DFT results

With hybrid DFT (HSE06), we obtain for SnGe2SiSe8 [P-4] a volume of 29 Å³/atom.

Calculations on In4N2AsSb [P3m1] with DFT (LDA) yield a volume of 22 Å³/atom.

Calculations on TiVN2 [R-3m] (+1.2% uniaxial strain along [11-20]) with DFT (PBEsol) yield a volume of 9 Å³/atom.

Calculations on Zn2Cd3Se3Te2 [R3m] (1 GPa) with MACE-MPA-0 (machine-learned potential) yield a volume of 23 Å³/atom.

With SevenNet-l3i5 (machine-learned potential), we obtain for AlNiCoNb [F-43m] a volume of 13 Å³/atom.

Calculations on Ta3NbC2 [C2/m] with DFT (PBEsol) yield a volume of 14 Å³/atom.

When TiPbO3 (I4/m) is measured, the volume is 14.65 Å³/atom (293 K, diffraction). Calculations on pre-perovskite TiPbO3 with DFT (r2SCAN) yield a volume of 15 Å³/atom.

Measurements on C5H12N2S (P21/c) at ambient pressure find a volume of 9.82 Å³/atom (293 K, diffraction). With HSE06+D3(BJ), we obtain for C5H12N2S [P2_1/c] (1 GPa) a volume of 8 Å³/atom.